Calculated properties

NaRb2P (space group P63/mmc) was studied in BLYP+D3(BJ), where its Voigt–Reuss–Hill shear modulus equals 11.21 GPa, its Hill-averaged Young's modulus equals 27.84 GPa, its single-crystal elastic constant C11 equals 35.61 GPa, its single-crystal elastic constant C12 equals 12.06 GPa and its single-crystal elastic constant C13 equals 10.37 GPa.
Hf3Pt2CoAl3 (space group P-62m) was studied in SevenNet-l3i5 (machine-learned potential), where its Voigt–Reuss–Hill shear modulus equals 18.52 GPa, its Hill-averaged Young's modulus equals 53.38 GPa, its single-crystal elastic constant C11 equals 180.2 GPa, its single-crystal elastic constant C12 equals 138.5 GPa, its single-crystal elastic constant C13 equals 146.6 GPa and its single-crystal elastic constant C33 equals 150.5 GPa.
Within PET-OMat-S (machine-learned potential), AlCuNiAg (space group Pmmm) is found to have a Voigt–Reuss–Hill shear modulus of 50.63 GPa, a Hill-averaged Young's modulus of 135.0 GPa, an isotropic Poisson ratio (VRH) of 0.334, a polycrystalline longitudinal sound velocity of 5.055 km/s, a transverse acoustic velocity vT in polycrystalline form of 2.527 km/s and a θD^el of 354.8 K.
GaPdW4S8 (space group F-43m) was studied in GGA-PBEsol, where its Voigt–Reuss–Hill shear modulus equals 21.29 GPa, its Hill-averaged Young's modulus equals 60.72 GPa, its single-crystal elastic constant C11 equals 155.5 GPa, its single-crystal elastic constant C12 equals 127.3 GPa, its single-crystal elastic constant C44 equals 28.03 GPa and its isotropic Poisson ratio (VRH) equals 0.426.
Within rVV10, C18H10F2N2 (space group P21/c) is found to have a Voigt–Reuss–Hill shear modulus of 4.33 GPa, a Hill-averaged Young's modulus of 11.80 GPa and an isotropic Poisson ratio (VRH) of 0.363.
CuIrO4 (space group I41md) was studied in PET-OMat-S (machine-learned potential), where its Voigt–Reuss–Hill shear modulus equals 58.37 GPa, its Hill-averaged Young's modulus equals 158.4 GPa, its single-crystal elastic constant C11 equals 352.5 GPa, its single-crystal elastic constant C12 equals 61.63 GPa, its single-crystal elastic constant C13 equals 134.4 GPa and its single-crystal elastic constant C33 equals 294.5 GPa.
Within GGA-PBEsol, AlIn4As2Sb3 (space group Imm2) is found to have a Voigt–Reuss–Hill shear modulus of 23.66 GPa, a Hill-averaged Young's modulus of 61.19 GPa, an isotropic Poisson ratio (VRH) of 0.293, a hardness (Vickers, empirical estimate) of 3.573 GPa, a polycrystalline longitudinal sound velocity of 3.871 km/s and a transverse acoustic velocity vT in polycrystalline form of 2.094 km/s.
Au3Ag5 (space group P4/mmm) was studied in PET-MAD-S 1.6 (machine-learned potential), where its Voigt–Reuss–Hill shear modulus equals 26.89 GPa, its Hill-averaged Young's modulus equals 73.81 GPa, its single-crystal elastic constant C11 equals 139.5 GPa, its single-crystal elastic constant C12 equals 65.70 GPa, its single-crystal elastic constant C13 equals 84.90 GPa and its single-crystal elastic constant C33 equals 117.7 GPa.
Within SevenNet-l3i5 (machine-learned potential), MoPt7 (space group P-6m2) is found to have a Voigt–Reuss–Hill shear modulus of 69.68 GPa, a Hill-averaged Young's modulus of 191.8 GPa, a single-crystal elastic constant C11 of 362.5 GPa, a single-crystal elastic constant C12 of 223.7 GPa, a single-crystal elastic constant C13 of 198.0 GPa and a single-crystal elastic constant C33 of 369.0 GPa.
La8P3NS3 (space group R-3m) was studied in PET-OMat-S (machine-learned potential), where its Voigt–Reuss–Hill shear modulus equals 43.31 GPa, its Hill-averaged Young's modulus equals 107.4 GPa, its single-crystal elastic constant C11 equals 123.9 GPa, its single-crystal elastic constant C12 equals 31.92 GPa, its single-crystal elastic constant C13 equals 48.39 GPa and its single-crystal elastic constant C33 equals 112.7 GPa.
TiSn3SSe7 (space group P3m1) was studied in PET-MAD-S 1.6+D3(BJ) (machine-learned potential), where its Voigt–Reuss–Hill shear modulus equals 20.16 GPa, its Hill-averaged Young's modulus equals 51.24 GPa, its single-crystal elastic constant C11 equals 112.8 GPa, its single-crystal elastic constant C12 equals 35.87 GPa, its single-crystal elastic constant C13 equals 13.45 GPa and its single-crystal elastic constant C33 equals 38.47 GPa.
Within PET-MAD-S 1.6 (machine-learned potential), Zn4BeTe5 (space group I-4) is found to have a Voigt–Reuss–Hill shear modulus of 26.70 GPa, a Hill-averaged Young's modulus of 67.81 GPa, a single-crystal elastic constant C11 of 78.50 GPa, a single-crystal elastic constant C12 of 30.63 GPa, a single-crystal elastic constant C13 of 37.73 GPa and a single-crystal elastic constant C33 of 72.29 GPa.
Ga2InBAs4 (space group P-4m2) was studied in MACE-MPA-0 (machine-learned potential), where its Voigt–Reuss–Hill shear modulus equals 29.14 GPa, its Hill-averaged Young's modulus equals 76.13 GPa, its single-crystal elastic constant C11 equals 107.7 GPa, its single-crystal elastic constant C12 equals 28.98 GPa, its single-crystal elastic constant C13 equals 54.53 GPa and its single-crystal elastic constant C33 equals 101.1 GPa.
InNiCoSb (space group Pmma) was studied in MACE-MPA-0 (machine-learned potential), where its Voigt–Reuss–Hill shear modulus equals 36.19 GPa, its Hill-averaged Young's modulus equals 97.30 GPa, its isotropic Poisson ratio (VRH) equals 0.344, its polycrystalline longitudinal sound velocity equals 4.253 km/s, its transverse acoustic velocity vT in polycrystalline form equals 2.074 km/s and its θD^el equals 267.3 K.
RhCo7 (space group Fm-3m) was studied in PET-OMat-S (machine-learned potential), where its Voigt–Reuss–Hill shear modulus equals 89.14 GPa, its Hill-averaged Young's modulus equals 226.5 GPa, its single-crystal elastic constant C11 equals 230.1 GPa, its single-crystal elastic constant C12 equals 131.6 GPa, its single-crystal elastic constant C44 equals 132.5 GPa and its isotropic Poisson ratio (VRH) equals 0.271.
ZnGa2SeTe3 (space group C2) was studied in PET-OMAD-S (machine-learned potential), where its Voigt–Reuss–Hill shear modulus equals 21.83 GPa, its Hill-averaged Young's modulus equals 53.95 GPa, its largest normal-mode wavenumber at the simulation cell's Brillouin-zone center equals 232.0 cm-1, its total energy with respect to the P1 configuration with 50% unlike-atom pairs equals -0.793 meV per atom, its isotropic Poisson ratio (VRH) equals 0.236 and its polycrystalline longitudinal sound velocity equals 3.347 km/s.
SrSbS4 (space group P-1) was studied in MACE-MPA-0 (machine-learned potential) (remark: doubtful: it relaxed to a cell whose proportions differ from the given one's by over 8%), where its Voigt–Reuss–Hill shear modulus equals 12.04 GPa, its Hill-averaged Young's modulus equals 31.07 GPa, its isotropic Poisson ratio (VRH) equals 0.290, its polycrystalline longitudinal sound velocity equals 3.427 km/s, its transverse acoustic velocity vT in polycrystalline form equals 1.863 km/s and its θD^el equals 206.4 K.
Within PET-OMat-S (machine-learned potential), Zr3Si5C8 (space group P3m1) is found to have a Voigt–Reuss–Hill shear modulus of 59.91 GPa, a Hill-averaged Young's modulus of 160.4 GPa, a single-crystal elastic constant C11 of 291.6 GPa, a single-crystal elastic constant C12 of 87.85 GPa, a single-crystal elastic constant C13 of 99.61 GPa and a single-crystal elastic constant C33 of 333.7 GPa.
CuCo5Ge3 (space group P63/mcm) was studied in PET-OMat-S (machine-learned potential), where its Voigt–Reuss–Hill shear modulus equals 52.08 GPa, its Hill-averaged Young's modulus equals 142.6 GPa, its single-crystal elastic constant C11 equals 282.6 GPa, its single-crystal elastic constant C12 equals 171.9 GPa, its single-crystal elastic constant C13 equals 108.9 GPa and its single-crystal elastic constant C33 equals 294.6 GPa.
RbNa2AgO2 (space group I4/mmm) was studied in MACE-MPA-0 (machine-learned potential), where its Voigt–Reuss–Hill shear modulus equals 8.95 GPa, its Hill-averaged Young's modulus equals 24.62 GPa, its single-crystal elastic constant C11 equals 50.60 GPa, its single-crystal elastic constant C12 equals 19.72 GPa, its single-crystal elastic constant C13 equals 24.13 GPa and its single-crystal elastic constant C33 equals 63.65 GPa.
Within PET-OMat-S (machine-learned potential), In2TlNaICl3 (space group Pm) is found to have a Voigt–Reuss–Hill shear modulus of 4.06 GPa, a Hill-averaged Young's modulus of 10.57 GPa, an isotropic Poisson ratio (VRH) of 0.300, a polycrystalline longitudinal sound velocity of 1.818 km/s, a transverse acoustic velocity vT in polycrystalline form of 0.972 km/s and a θD^el of 100.5 K.
Within r2SCAN+rVV10, Hg8Te3Se5 (space group Cm) is found to have a Voigt–Reuss–Hill shear modulus of 8.17 GPa, a Hill-averaged Young's modulus of 21.65 GPa and an isotropic Poisson ratio (VRH) of 0.325.
Within SevenNet-l3i5 (machine-learned potential), ScTiTa2O8 (space group P2) is found to have a Voigt–Reuss–Hill shear modulus of 66.38 GPa, a Hill-averaged Young's modulus of 176.6 GPa, an isotropic Poisson ratio (VRH) of 0.330, a polycrystalline longitudinal sound velocity of 6.172 km/s, a transverse acoustic velocity vT in polycrystalline form of 3.108 km/s and a θD^el of 456.6 K.
Sr (space group Im-3m) was studied in PET-OMat-S (machine-learned potential), where its Voigt–Reuss–Hill shear modulus equals 5.50 GPa, its Hill-averaged Young's modulus equals 14.15 GPa and its isotropic Poisson ratio (VRH) equals 0.288. Experimentally, Sr (Fm-3m) has a shear modulus of 6.03 GPa and a Young's modulus of 15.7 GPa. Experimentally, Sr (fcc, Fm-3m) has a Poisson's ratio of 0.28 (polycrystal).
Within EAM (force field), Ni15Pt (space group P-6m2) is found to have a Voigt–Reuss–Hill shear modulus of 73.40 GPa, a Hill-averaged Young's modulus of 192.7 GPa, a single-crystal elastic constant C11 of 309.2 GPa, a single-crystal elastic constant C12 of 151.1 GPa, a single-crystal elastic constant C13 of 92.67 GPa and a single-crystal elastic constant C33 of 266.1 GPa.
Within EAM (force field), Ni4Pt4CoFe3 (space group Pmm2) is found to have a Voigt–Reuss–Hill shear modulus of 51.22 GPa, a Hill-averaged Young's modulus of 141.1 GPa, an isotropic Poisson ratio (VRH) of 0.378, a polycrystalline longitudinal sound velocity of 4.273 km/s, a transverse acoustic velocity vT in polycrystalline form of 1.894 km/s and a θD^el of 277.7 K.
TiTe3 (space group P4/mmm) (on the lattice of SnTe3) was studied in MACE-MPA-0 (machine-learned potential), where its Voigt–Reuss–Hill shear modulus equals 11.64 GPa, its Hill-averaged Young's modulus equals 30.79 GPa, its single-crystal elastic constant C11 equals 39.60 GPa, its single-crystal elastic constant C12 equals 29.12 GPa, its single-crystal elastic constant C13 equals 11.92 GPa and its single-crystal elastic constant C33 equals 76.28 GPa.
Within MACE-MPA-0 (machine-learned potential), LiAu6Mn (space group C2/m) is found to have a Voigt–Reuss–Hill shear modulus of 28.79 GPa, a Hill-averaged Young's modulus of 79.55 GPa, an isotropic Poisson ratio (VRH) of 0.381, a polycrystalline longitudinal sound velocity of 3.167 km/s, a transverse acoustic velocity vT in polycrystalline form of 1.387 km/s and a θD^el of 180.4 K.
La3S4 (space group Cmmm) was studied in PET-MAD-S 1.6 (machine-learned potential), where its Voigt–Reuss–Hill shear modulus equals 27.66 GPa, its Hill-averaged Young's modulus equals 69.95 GPa, its isotropic Poisson ratio (VRH) equals 0.264, its polycrystalline longitudinal sound velocity equals 4.441 km/s, its transverse acoustic velocity vT in polycrystalline form equals 2.514 km/s and its θD^el equals 269.3 K. Experimentally, La3S4 (I-43d) has a Debye temperature of 227 K (calorimetric, low-temperature heat capacity).
Cr2Hf3C2N3 (space group I4mm) was studied in PET-OMat-S (machine-learned potential), where its Voigt–Reuss–Hill shear modulus equals 136.0 GPa, its Hill-averaged Young's modulus equals 341.3 GPa, its single-crystal elastic constant C11 equals 424.2 GPa, its single-crystal elastic constant C12 equals 158.8 GPa, its single-crystal elastic constant C13 equals 119.0 GPa and its single-crystal elastic constant C33 equals 445.7 GPa.
Ru4Pt3 (space group I4/mmm) was studied in PET-OMat-S (machine-learned potential), where its Voigt–Reuss–Hill shear modulus equals 129.9 GPa, its Hill-averaged Young's modulus equals 334.8 GPa, its single-crystal elastic constant C11 equals 511.9 GPa, its single-crystal elastic constant C12 equals 99.32 GPa, its single-crystal elastic constant C13 equals 189.1 GPa and its single-crystal elastic constant C33 equals 399.1 GPa.
Zn2Hg2SSe3 (space group R3m) was studied in PET-OMAD-S (machine-learned potential), where its Voigt–Reuss–Hill shear modulus equals 19.48 GPa, its Hill-averaged Young's modulus equals 52.39 GPa, its single-crystal elastic constant C11 equals 81.13 GPa, its single-crystal elastic constant C12 equals 39.07 GPa, its single-crystal elastic constant C13 equals 40.30 GPa and its single-crystal elastic constant C33 equals 108.5 GPa.